Computed values

compound  space group  theory  result  expt.
Mn3SiS2F6  C2  HSE06  largest magnitude of the magnetisation integrated over one Mn-centred atomic sphere 4.33 μ_B  -
Cu3YSr2O6  P4/mmm  HSE06  largest magnitude of the magnetisation integrated over one Cu-centred atomic sphere 0.68 μ_B  -
SrMo3B4O12  P1  HSE06  largest magnitude of the magnetisation integrated over one Mo-centred atomic sphere 1.70 μ_B  -
Pb3CuO4  Cmcm  HSE06  largest magnitude of the magnetisation integrated over one Cu-centred atomic sphere 0.68 μ_B  -
Co(H2SeO3)2Cl2·2H2O  P21/c  HSE06  largest magnitude of the magnetisation integrated over one Co-centred atomic sphere 2.62 μ_B  -
K4Ti4OI12  Cm  HSE06  largest magnitude of the magnetisation integrated over one Ti-centred atomic sphere 1.06 μ_B  -
Ba4PtHgI2  P2/m  HSE06  largest magnitude of the magnetisation integrated over one Hg-centred atomic sphere 0.25 μ_B  -
PdFe2Br6Cl2  P-3  HSE06  largest magnitude of the magnetisation integrated over one Fe-centred atomic sphere 3.80 μ_B; largest magnitude of the magnetisation integrated over one Pd-centred atomic sphere 1.07 μ_B; largest magnitude of the magnetisation integrated over one Cl-centred atomic sphere 0.19 μ_B  -
Ba2CoB6O12  R-3  HSE06  largest magnitude of the magnetisation integrated over one Co-centred atomic sphere 2.67 μ_B  -
CeLaF6  Amm2  HSE06  largest magnitude of the magnetisation integrated over one Ce-centred atomic sphere 0.95 μ_B  -
MnPtIrO6  P-31c  HSE06  largest magnitude of the magnetisation integrated over one Mn-centred atomic sphere 4.01 μ_B; largest magnitude of the magnetisation integrated over one Ir-centred atomic sphere 1.00 μ_B; largest magnitude of the magnetisation integrated over one O-centred atomic sphere 0.17 μ_B  -
RuAlSrO6  P312  HSE06  largest magnitude of the magnetisation integrated over one Ru-centred atomic sphere 0.53 μ_B  -
CuAgSbS4  Imma  HSE06  largest magnitude of the magnetisation integrated over one Cu-centred atomic sphere 0.48 μ_B  -
InCuCsBr6  P1  HSE06  largest magnitude of the magnetisation integrated over one Cu-centred atomic sphere 0.56 μ_B  -
CsYCo2Br8  C2/m  HSE06  largest magnitude of the magnetisation integrated over one Co-centred atomic sphere 2.60 μ_B  -
Cu2Mg11O13  C2/m  HSE06  largest magnitude of the magnetisation integrated over one Cu-centred atomic sphere 0.73 μ_B  -
CaTiSnP3O12  R3c  HSE06  largest magnitude of the magnetisation integrated over one Ti-centred atomic sphere 0.71 μ_B  -
NbRb2Cl6  Fm-3m  HSE06  largest magnitude of the magnetisation integrated over one Nb-centred atomic sphere 0.64 μ_B  -
brownmillerite-type GaMnSr2O5  -  HSE06  largest magnitude of the magnetisation integrated over one Mn-centred atomic sphere 3.26 μ_B  ordered moment 3.16 μB (for Mn, neutron powder diffraction)
TiCuLa2S5  Cmc21  HSE06  largest magnitude of the magnetisation integrated over one Ti-centred atomic sphere 0.74 μ_B  -
BaV2(P2O7)2  C2/c  HSE06  largest magnitude of the magnetisation integrated over one V-centred atomic sphere 1.55 μ_B  -
VMg30CaO32  P4/mmm  HSE06  largest magnitude of the magnetisation integrated over one V-centred atomic sphere 2.23 μ_B  -
Ni5HfO10B2  Pnma  HSE06  largest magnitude of the magnetisation integrated over one Ni-centred atomic sphere 1.71 μ_B; largest magnitude of the magnetisation integrated over one O-centred atomic sphere 0.11 μ_B  -
Mn5Cr3O16  Cm  HSE06  largest magnitude of the magnetisation integrated over one Mn-centred atomic sphere 2.73 μ_B; largest magnitude of the magnetisation integrated over one Cr-centred atomic sphere 1.74 μ_B; largest magnitude of the magnetisation integrated over one O-centred atomic sphere 0.12 μ_B  -